r2SCAN+rVV10 gives SnGeSSe in R3m, No. 160 (remark: doubtful: it includes the strain energy of another functional's geometry) a formation energy per atom of -0.33 eV per atom.
PBEsol gives SrPbZrNbO$_6$ in P2/m, No. 10 an average volume per atom of 13.4 Å³/atom.
LDA gives PdNiAl$_3$ in P3m1, No. 156 a lowest zone-centre optic mode frequency (negative when imaginary) of 170.4 cm^-1.
r2SCAN gives Pb$_3$Sn$_2$S$_5$ in C2/m, No. 12 a lattice parameter a of 13.87 Å, a b lattice parameter of 4.180 Å, a unit-cell parameter c of 10.24 Å, a D$_{calc}$ of 6.551 g/cm^3, a mean nearest-neighbor separation of 2.923 Å and an interaxial angle β in the conventional cell of 119.5 deg.
HSE06 predicts that a neutral Te vacancy in BaPbAl$_4$Te$_8$ in P422, No. 89 (28-atom supercell) has a theoretical largest energy gap near the Fermi level of 1.954 eV and a theoretical energy gap between occupied and unoccupied states of 1.954 eV.
LDA gives a (11-20)-oriented InGaNSb surface in R3m, No. 160 (film thickness 3.9 Å) a CBM depth below vacuum of 3.58 eV.
PBE gives a (001)-oriented rock-salt PbS surface (film thickness 18.0 Å) a CBM depth below vacuum of 3.34 eV. Experimentally, PbS (Fm-3m) has an electron affinity of 4.6 eV (300 K).
PBE+U gives a (100)-oriented bronze-phase TiO$_2$ surface (film thickness 11.6 Å) an ionization potential of 7.24 eV. When TiO2 (phase not stated) is measured, the ionisation energy is 7.3 eV.
PBE predicts that FeB-type TiSi has a lattice parameter a of 6.534 Å, a b lattice parameter of 3.647 Å, a unit-cell parameter c of 5.006 Å, a D$_{calc}$ of 4.230 g/cm^3, a mean nearest-neighbor separation of 2.486 Å and a minimum distance between any two atoms of 2.406 Å. As measured, TiSi (Pnma) has a = 6.55, b = 3.64, c = 4.99 Å (published cell of synthetic TiSi, on the paper's own axes) and a density of 4.21 g/cm³ (X-ray).
r2SCAN+rVV10 gives Bi substituting for Mn in rutile MnF2 in P42/mnm (1 in 8) a max. atomic spin moment m$_s$ of 4.248 μ_B.
PBEsol predicts that a (10-10)-oriented slab of SrIn$_2$ (thickness ~9 Å, Hg replacing the outermost In atoms) has a vacuum work function of 4.00 eV.
r2SCAN predicts that the (0001) surface of beta-Si3N4 in P63/m (5.8 Å film) (remark: doubtful: it includes the strain energy of another functional's geometry) has a γ$_{surf}$ of 2.91 J/m². When Si3N4 (phase not stated) is measured, the mean surface energy is 1.8 J/m² (powder, clean, not oxidised).
HSE03 predicts that a 2D sheet of SSb2SeTe in R3m (1 ML) has a theoretical band-gap energy of 1.21 eV.
vdW-DF-cx predicts that a neutral In antisite on the Bi site in In$_5$Bi in R-3m, No. 166 (Bi-rich environment, 24 atoms per supercell) (remark: doubtful: it includes the strain energy of another functional's geometry) has a ΔE$_f$ of 0.06 eV.
r2SCAN predicts that a neutral V vacancy (6-fold site) in Ta3V3B4 in P2/m (30-atom cell, from the pure elements) has a ΔE$_f$ of 5.16 eV.
r2SCAN predicts that a P-for-S substitution (site 3 of 4) in WMo$_3$S$_4$Te$_4$ in Pm, No. 6 (with 25% phosphorus) (remark: doubtful: the average over energy may be far from the value at the Fermi level itself, and can even change the other way) has an electronic density of states near the Fermi level (within about 0.4 eV) of 0.300 states/eV per atom.